GeF4 in C2/c
functional: HSE06+D3
calculated energy band gap: 8.31 eV

NbTiMoS6 in P3m1
functional: rVV10
volume per atom: 19.3 Å³/atom

VCu in Pm-3m, on the lattice of VRu
functional: DFT (r2SCAN)
mean distance to the closest neighbouring atom: 2.586 Å
average Cu-site bond length (8 nearest neighbors): 2.586 Å

WMoS3Se, sheet, +1% uniaxial strain in its plane, at right angles to a shortest lattice vector
functional: hybrid DFT (HSE06)
calculated energy band gap: 2.10 eV

CsHg4Bi3 in P4/mmm
functional: PET-OMat-S (machine-learned potential)
G_Hill: 8.50 GPa
Young's modulus (Voigt–Reuss–Hill average): 23.35 GPa
c11: 44.96 GPa
c12: 22.04 GPa
c13: 25.69 GPa
c33: 42.23 GPa

FeTeCl7 in P1, pressure: 2 GPa
functional: rev-vdW-DF2
volume per atom: 24.8 Å³/atom
experiment: FeTeCl7 (P1) at ambient pressure: volume 29.35 Å³/atom (diffraction)

Cs2CaSnO4 in P1
functional: hybrid DFT (HSE06)
formation energy per atom: -1.81 eV/atom

SnO in Pmn2_1
functional: mTASK
orientationally averaged effective hole mass (harmonic average): 0.700 mₑ

MgSn4N5 in Immm
functional: rev-vdW-DF2
remark: doubtful: it includes the strain energy of another functional's geometry
formation energy per atom: 0.27 eV/atom

SnHgZn2S4 in I-42m
functional: WC
remark: doubtful: it includes the strain energy of another functional's geometry
formation energy per atom: -0.44 eV/atom

ordered Sn0.2Si0.8 in Imm2
functional: CHGNet 0.3.0 (machine-learned potential)
volume per atom: 23.2 Å³/atom

B20 PtAl in P213
functional: DFT (PBEsol)
volume per atom: 14.4 Å³/atom